* ordered ScIn₀.₅Ga₀.₅O₃ in No. 8, uniaxially strained by +1.5% along [010]: MACE-MPA-0 (machine-learned potential) volume 12.7 Å³/atom
* ordered Mg₀.₃₇₅Zn₀.₆₂₅O in No. 6: MACE-MPA-0 (machine-learned potential) volume 12.3 Å³/atom
* ordered Hf₀.₂₅Zr₀.₅Ti₀.₂₅N in No. 10, biaxially strained by +3.6% in the (001) plane: DFT (PBEsol) volume 11.6 Å³/atom
* CaHf₂W₂S₆ in No. 123, at 10 GPa: CHGNet 0.3.0 (machine-learned potential) volume 17.4 Å³/atom
* Th2Sn3Bi3 in R-3m, -1.5% uniaxial strain along [0001]: PET-OMat-S (machine-learned potential) volume 28.9 Å³/atom
* Fe7Rh4Ni3 in Pm: DFT (PBEsol) volume 11.8 Å³/atom
* rock-salt GeSe in No. 225: DFT (PBE) volume 22.7 Å³/atom; vs experiment: GeSe (Pnma): volume 22.57 Å³/atom (diffraction)
* CsCl-type TlBr in Pm-3m: DFT (PBE) volume 33.1 Å³/atom; vs experiment: volume 31.52 Å³/atom (diffraction)
* Al₂Cu in No. 164, biaxially strained by +2% in the (0001) plane: DFT (r2SCAN) volume 14.7 Å³/atom; vs experiment: unstrained Al2Cu (I4/mcm): volume 14.96 Å³/atom (diffraction)
* LaFeTe₃ in No. 221: DFT (PBE) volume 28.6 Å³/atom
* SnCdS₂ in No. 99, at 1.5 GPa: DFT (LDA) volume 21.1 Å³/atom
* anatase TiO₂, at 12 GPa: SevenNet-l3i5+D3(BJ) (machine-learned potential) volume 10.8 Å³/atom; vs experiment: TiO2 (I41/amd) at ambient pressure: volume 11.35 Å³/atom (298 K, diffraction)
* Pd3Ga7 in Im-3m: PET-OMat-S (machine-learned potential) volume 17.8 Å³/atom
* NiSe2 in Pa-3, +3% biaxial strain in the (111) plane: DFT (PBEsol) volume 17.1 Å³/atom; vs experiment: unstrained NiSe2 (Pa-3): volume 17.67 Å³/atom (diffraction)
* Al₅GaAs₄Sb₂ in No. 1, biaxially strained by +1% in the (100) plane: CHGNet 0.3.0 (machine-learned potential) volume 25.6 Å³/atom
* Co₂Ni₂Cu in No. 166: PET-OMat-S (machine-learned potential) volume 11.0 Å³/atom